Simulation summary

When CrLiS2 (P-3m1) is measured, the ordered moment is 2.26 μB (for Cr, powder neutron diffraction). According to PBEsol, CrLiS2 (C2/m, no. 12) has an orientationally averaged effective hole mass (harmonic average) of 1.541 mₑ and a maximum spin magnetic moment on a single atom of 2.488 μ_B. As measured, V2Mn2O7 (alpha, triclinic, P-1) has an ordered moment of 5.19 μB (single crystal, for Mn, 4 K, single-crystal neutron diffraction refinement). According to HSE06, V2Mn2O7 (C2/c, no. 15) has an orientationally averaged effective hole mass (harmonic average) of 1.546 mₑ and a maximum spin magnetic moment on a single atom of 4.210 μ_B. At the r²SCAN+D3(BJ) level, C6Cl2N4S2 (P21/c, no. 14) (remark: doubtful) shows an orientationally averaged effective hole mass (harmonic average) of 4.431 mₑ. At the PBEsol level, ZrHf3O8 (P-4m2, no. 115) ((001) in-plane biaxial strain of -2%) shows an orientationally averaged effective hole mass (harmonic average) of 1.142 mₑ, an elastic strain energy of 17.60 meV per atom and an average of the two in-plane principal stresses (tension taken as positive) of -12.90 GPa. According to r²SCAN+D3(BJ), As2S3 (Pnma) (remark: doubtful) has an orientationally averaged effective hole mass (harmonic average) of 0.853 mₑ. According to rVV10, C22H32Se4 (P-1) has an orientationally averaged effective hole mass (harmonic average) of 1.474 mₑ, a shear modulus (VRH average) of 4.37 GPa, an E_VRH of 11.84 GPa and a polycrystalline Poisson's ratio ν (Hill average) of 0.354. According to GLLB-SC, Be2SSe (I-42d, no. 122) ((100) plane strained biaxially by -3%, remaining dimensions unchanged) has an orientationally averaged effective hole mass (harmonic average) of 0.447 mₑ. According to optPBE-vdW, Cs2KMoBr6 (Fm-3m) has an orientationally averaged effective hole mass (harmonic average) of 2.825 mₑ, a shear modulus (VRH average) of 8.65 GPa, an E_VRH of 22.33 GPa, a C11 of 41.74 GPa, a C12 of 5.77 GPa and a C44 of 5.05 GPa. According to MVS, ScB4N5 (I-4, no. 82) has an orientationally averaged effective hole mass (harmonic average) of 1.527 mₑ. At the LDA level, Ge4SSe3 (Pm) shows an orientationally averaged effective hole mass (harmonic average) of 1.477 mₑ. According to rVV10, C10H8Br2Cl2As2Pt (P-1, no. 2) has an orientationally averaged effective hole mass (harmonic average) of 1.917 mₑ. At the r2SCAN level, K2PbSnGeTe4 (Cm) shows an orientationally averaged effective hole mass (harmonic average) of 0.307 mₑ and a median of the optical transition energies of 3.304 eV. According to PBEsol, Pb3Ge5Se2Te6 (Cm, no. 8) (-1% uniaxial deformation along [100]) (remark: doubtful: the gap is so narrow that the bands may be inverted) has an orientationally averaged effective hole mass (harmonic average) of 0.093 mₑ. According to PBEsol, SnMgS3 (C2/c, no. 15) (remark: doubtful) has an orientationally averaged effective hole mass (harmonic average) of 1.612 mₑ. At the vdW-DF2 level, Ta3Pb4NaO12 (Im-3m, no. 229) shows an orientationally averaged effective hole mass (harmonic average) of 0.645 mₑ. At the LDA level, Bi2Ba5OTe (P4/mmm, no. 123) shows an orientationally averaged effective hole mass (harmonic average) of 0.150 mₑ. At the LDA level, Al2CaS4 (I422, no. 97) (-0.8% uniaxial deformation along [100]) (remark: doubtful) shows an orientationally averaged effective hole mass (harmonic average) of 1.072 mₑ. According to PBEsol, Ba3In4O9 (R32) has an orientationally averaged effective hole mass (harmonic average) of 1.537 mₑ. According to HSE06, ZnNiLa2O6 (C2/m, no. 12) (remark: doubtful) has an orientationally averaged effective hole mass (harmonic average) of 0.973 mₑ. At the BEEF-vdW level, GeSi5 (P2/c, no. 13) ((001) in-plane biaxial strain of +1%) shows an orientationally averaged effective hole mass (harmonic average) of 0.205 mₑ, an elastic strain energy of 2.035 meV per atom and an average of the two in-plane principal stresses (tension taken as positive) of 1.583 GPa. At the rVV10 level, LiH4PCO3 (P21/c, no. 14) (ε = +2.4% along [010], all other strain components zero) (remark: doubtful) shows an orientationally averaged effective hole mass (harmonic average) of 3.921 mₑ. At the r²SCAN+D3(BJ)-ATM level, Al2Ga2Sc3N7 (R3m, no. 160) (+2.4% uniaxial deformation along [11-20]) shows an orientationally averaged effective hole mass (harmonic average) of 0.559 mₑ, an elastic strain energy of 6.615 meV per atom and an axial stress under uniaxial loading (tensile positive) of 8.755 GPa. At the r2SCAN level, Ba2TlNbO6 (C2/m) (remark: doubtful) shows an orientationally averaged effective hole mass (harmonic average) of 0.727 mₑ. According to r²SCAN+rVV10, CaMnCl4 (P2/m) (remark: doubtful) has an orientationally averaged effective hole mass (harmonic average) of 1.877 mₑ.